First-principles data

r2SCAN predicts that Ni₃Ir₂CoGeSi₅ (No. 25) has a unit-cell edge length a of 2.909 Å, a b of 3.468 Å, a c of 14.67 Å, a crystal density of 9.343 g/cm3 and an average nearest-neighbor distance of 2.334 Å.
HSE06 gives Pb₅SSe₄ (No. 12) (+1% (001) biaxial strain) a unit-cell edge length a of 14.52 Å, a b of 4.376 Å, a c of 10.55 Å, a crystal density of 7.880 g/cm3, an average nearest-neighbor distance of 3.049 Å and a shortest S–neighbor distance in the first coordination shell of 3.015 Å.
HSE06 gives HfBa₂OS₃ (No. 71) a unit-cell edge length a of 4.114 Å, a b of 5.025 Å, a c of 16.23 Å, a crystal density of 5.595 g/cm3, an average nearest-neighbor distance of 2.584 Å and a shortest O–neighbor distance in the first coordination shell of 2.057 Å.
In the lab, C20H16 (P-1) shows a = 7.632, b = 7.818, c = 12.445 Å (single crystal, 143 K, single-crystal X-ray diffraction, on the paper's own axes). HSE06+D3 gives C₂₀H₁₆ (No. 2) a unit-cell edge length a of 7.625 Å, a b of 7.746 Å, a c of 12.32 Å, a crystal density of 1.287 g/cm3, an average nearest-neighbor distance of 1.142 Å and a shortest C–neighbor distance in the first coordination shell of 1.064 Å.
r2SCAN predicts that Ga₃In₂As₅ (No. 44) has a unit-cell edge length a of 4.127 Å, a b of 20.72 Å, a c of 5.832 Å, a crystal density of 5.416 g/cm3, an average nearest-neighbor distance of 2.486 Å and a shortest As–neighbor distance in the first coordination shell of 2.449 Å.
PBEsol gives Fe₂UP₂ (No. 129) (+1.5% (001) biaxial strain) a unit-cell edge length a of 3.920 Å, a c of 8.701 Å, a crystal density of 10.23 g/cm3, an average nearest-neighbor distance of 2.350 Å, a shortest U–neighbor distance in the first coordination shell of 2.913 Å and a largest U–ligand distance in the first coordination shell of 3.360 Å.
r2SCAN predicts that CuMnSc₂Si₄ (No. 38) (+1.2% (001) biaxial strain) has a unit-cell edge length a of 6.250 Å, a b of 3.971 Å, a c of 9.450 Å, a crystal density of 4.542 g/cm3, an average nearest-neighbor distance of 2.476 Å and a shortest Si–neighbor distance in the first coordination shell of 2.371 Å.
r2SCAN gives Ag₄Si₂TeSe₅ (No. 8) a unit-cell edge length a of 7.478 Å, a b of 12.22 Å, a c of 7.474 Å, a crystal density of 5.439 g/cm3, an average nearest-neighbor distance of 2.416 Å and a cell angle beta (conventional cell) of 115.4 degrees.
r²SCAN+D3(BJ) gives NbP6O12 (R-3) (+1.2% biaxial strain in the (0001) plane) a unit-cell edge length a of 10.26 Å, a c of 9.185 Å, a crystal density of 2.801 g/cm3, an average nearest-neighbor distance of 1.632 Å, a shortest P–neighbor distance in the first coordination shell of 1.593 Å and a largest P–ligand distance in the first coordination shell of 1.653 Å.
PBE+U predicts that Sn₂MnSrO₇ (No. 40) has a unit-cell edge length a of 7.174 Å, a b of 18.59 Å and a c of 5.356 Å.
PBEsol gives Sn₄Co (No. 125) (+0.5% (001) biaxial strain) a unit-cell edge length a of 6.192 Å, a c of 5.686 Å, a crystal density of 8.130 g/cm3, an average nearest-neighbor distance of 2.675 Å, a shortest Co–neighbor distance in the first coordination shell of 2.675 Å and a largest Co–ligand distance in the first coordination shell of 2.675 Å.
r2SCAN gives Rb2Ag2HfTe4 (C2/m) (-1% biaxial strain in the (001) plane) a unit-cell edge length a of 16.27 Å, a b of 4.323 Å, a c of 8.646 Å, a crystal density of 6.247 g/cm3, an average nearest-neighbor distance of 3.010 Å and a shortest Hf–neighbor distance in the first coordination shell of 2.917 Å.